Within rev-vdW-DF2, SnPt2SSe5 [Cm] is found to have a volume of 22.2 Å³ per atom.
Within DFT-r2SCAN, Ag4Cu3Al [I4/mmm] (+3.6% uniaxial strain along [001]) is found to have a volume of 14.9 Å³ per atom.
HgTe [P6_3/mmc] was studied in optB86b-vdW, where its volume equals 35.0 Å³ per atom. As measured, HgTe (F-43m) has a volume of 33.85 Å³/atom (diffraction).
Within DFT-HSE06, CuBC4N4 [P-43m] (+1% biaxial strain parallel to (110)) is found to have a volume of 16.2 Å³ per atom.
CrRuTe [Cmcm] (at p = 4 GPa) was studied in vdW-DF3-opt1, where its volume equals 18.4 Å³ per atom.
TiNbSi4 [C2/m] (-1.5% biaxial strain parallel to (001)) was studied in DFT-PBEsol, where its volume equals 14.1 Å³ per atom.
C7H16F3NO3S [P-1] (at p = 2 GPa) was studied in r2SCAN+D3(BJ), where its volume equals 8.2 Å³ per atom. Measurements on C7H16F3NO3S (P-1) at ambient pressure find a volume of 10.01 Å³/atom (173 K, diffraction).
U3O8 [Cmmm] (+1.5% biaxial strain parallel to (010)) was studied in DFT-r2SCAN, where its volume equals 15.6 Å³ per atom. In experiments on unstrained U3O8 (C222), the volume is 15.08 Å³/atom (diffraction).
InGa2BSb4 [R3m] (at p = 2 GPa) was studied in DFT-HSE06, where its volume equals 26.6 Å³ per atom.
TiTaCo5Pt [Pmm2] was studied in DFT-PBEsol, where its volume equals 11.9 Å³ per atom.
In2O3 [Cmc2_1] (+1.5% biaxial strain parallel to (001)) was studied in DFT-HSE06, where its volume equals 19.9 Å³ per atom. Experimentally, unstrained In2O3 (R-3c) has a volume of 12.61 Å³/atom (diffraction).
MnHfF6 [Fm-3m] (magnetic configuration: parallel) was studied in DFT-PBEsol, where its volume equals 17.1 Å³ per atom.
Within DFT (LDA), Zr [Fm-3m] is found to have a volume of 21.6 Å³ per atom. As measured, Zr (Im-3m) has a volume of 23.72 Å³/atom (diffraction).
Ga2TeSe [P-3m1] (at 2 GPa) was studied in HSE06+D3, where its volume equals 26.0 Å³ per atom.
Within SevenNet-l3i5+D3(BJ) (machine-learned potential), Ge2S3H2 [R-3] (+0.75% biaxial strain parallel to (0001)) (remark: doubtful: it relaxed to a cell whose proportions differ from the given one's by over 8%) is found to have a volume of 20.0 Å³ per atom.
Within DFT-PBEsol, Mn3Si [Pm-3m] is found to have a volume of 11.1 Å³ per atom. Experiment gives Mn3Si (Fm-3m) a volume of 11.71 Å³/atom (diffraction).